Simulation summary

crystal & symmetry & system & method & remark & result & experimental value \\
\hline
MgZnSi2P4 & C2 & - & HSE06 & - & calculated band-gap energy 2.0 eV & - \\
BaMnFeOSe$_2$ & P2$_1$/m & transition: Néel & r2SCAN linear response, mean field & - & mean-field Néel temperature T_N from linear-response theory 751 K & - \\
Lu$_2$CSe & R-3m & - & r2SCAN+rVV10 & - & ΔE$_f$ -1.4 eV/atom & - \\
Lu3Cr2F15 & R-3m & - & r2SCAN+U & - & ΔE$_f$ -3.8 eV/atom & - \\
RbTlO & C2/m & - & HSE06 & - & calculated smallest direct gap 2.47 eV; mass per unit volume 6.46 g cm⁻³ & - \\
La$_2$Pt$_3$Ge$_5$ & Ibam & - & r²SCAN & - & mass per unit volume 10.38 g cm⁻³; energy relative to competing phases -5 meV/atom; cohesive energy of the solid 5.36 eV/atom; DOS at E$_F$ 0.31 per eV per atom & - \\
NiVF$_7$ & P-1 & - & r2SCAN+U & - & ΔE$_f$ -2.5 eV/atom & - \\
Mn$_2$Ni$_4$ZnAl & P4/mmm & - & r²SCAN & - & magnetic moment 1.3 μB per atom & - \\
Pt$_2$Ge$_3$Ir$_2$S$_5$ & P1 & - & HSE06 & - & calculated band-gap energy 0.7 eV & - \\
BeGa$_2$S$_4$ & I-4 & - & HSE06 & - & calculated band-gap energy 3.9 eV & - \\
CeCu₃Ir₄O₁₂ & Im-3, No. 204 & - & r2SCAN+U & - & mass per unit volume 10.12 g cm⁻³; energy relative to competing phases 96 meV/atom; DOS at E$_F$ 0.34 per eV per atom & - \\
CoPtBe$_2$ & Fm-3m & - & r²SCAN & - & volume per atom 10 A^3/atom & - \\
YZrRh$_2$ & Fm-3m & (211) surface plane & r²SCAN & - & E$_{surf}$ 1.5 J m-2 & - \\
Ti$_4$MnAl$_8$ & Cmmm & - & r²SCAN & - & magnetic moment 0.1 μB per atom & - \\
KLiMnTe$_2$ & I-4m2 & - & r²SCAN & - & maximum on-site magnetic moment 4.32 Bohr magnetons; saturation magnetic polarisation J$_s$ 0.00 T; E(lowest non-FM order) − E(FM) -83 meV per magnetic atom & - \\
LiV$_4$O$_5$ & Pm & - & r2SCAN+U & the magnetic order is undecided & magnetic moment 0.0 μB per atom & - \\
Zr$_4$AlAs & I4mm & - & r²SCAN & - & ΔE$_f$ -0.7 eV/atom & - \\
SrNbF7 & P21/m & - & r²SCAN & - & volume per atom 13 A^3/atom & - \\
Cs$_3$OBr & P6$_3$/mmc & - & r2SCAN+rVV10 & - & mass per unit volume 4.57 g cm⁻³; energy relative to competing phases -33 meV/atom; cohesive energy of the solid 2.91 eV/atom & - \\
Na$_2$AuGe & P6$_3$/mmc & - & r²SCAN & - & mass per unit volume 5.92 g cm⁻³; energy relative to competing phases 8 meV/atom; cohesive energy of the solid 2.64 eV/atom; DOS at E$_F$ 0.50 per eV per atom & Na2AuGe (orthorhombic, Immm): density = 6.35 g/cm³ (single crystal, directly measured density) \\
Na$_2$Tl$_4$(CO$_3$)$_3$ & Cm & - & HSE06 & - & calculated band-gap energy 4.1 eV & - \\
Rb$_2$HgO$_2$ & P4$_2$/mcm & - & HSE06 & - & calculated smallest direct gap 3.43 eV & - \\
NaSiH$_3$ & Pnma & - & r²SCAN & - & volume per atom 13 A^3/atom & - \\
CrTiO$_3$ & P-1 & - & r2SCAN+rVV10 & - & magnetic moment 0.0 μB per atom & - \\
KNb$_3$Se$_6$ & P6$_3$22 & - & r²SCAN & - & calculated band-gap energy 0.0 eV & - \\
LiMn$_2$BO$_4$ & I-42m & - & HSE06 & - & calculated band-gap energy 4.1 eV & - \\
CsBiSe$_2$ & R-3m & - & PBE & - & magnetic moment 0.0 μB per atom & - \\
Zr2Mo3Fe & P63/mmc & - & r²SCAN & - & energy released on F$_2$ uptake 9.92 eV per molecule; first-step gravimetric F$_2$ capacity 21.7 % & - \\
CuScS$_2$ & R-3m & - & r2SCAN+rVV10 & - & volume per atom 17 A^3/atom & CuScS2 (P3m1): volume = 18.40 Å³/atom (diffraction) \\
Sr$_2$SI$_2$ & P-3m1 & - & r²SCAN & - & volume per atom 39 A^3/atom & - \\
NiFeSe4 & P21/c & - & r2SCAN+rVV10 & - & calculated band-gap energy 0.4 eV & - \\
U2Hf6N7 & Fm-3m & - & r²SCAN & - & ΔE$_f$ -1.6 eV/atom & - \\